PBE0 predicts that F7 O1 P1 [No. 6] has an average volume per atom of 20.2 Å3/atom.

r2SCAN+rVV10 predicts that ordered MgTe0.5S0.5 [No. 122] has an average volume per atom of 27.4 Å3/atom.

r2SCAN meta-GGA predicts that epsilon-Ag3Sn [No. 59] has an average volume per atom of 18.8 Å3/atom. When it is measured, the volume is 18.49 Å³/atom (diffraction).

r2SCAN meta-GGA predicts that Cu4 La9 O18 Pd5 [No. 123] has an average volume per atom of 14.0 Å3/atom.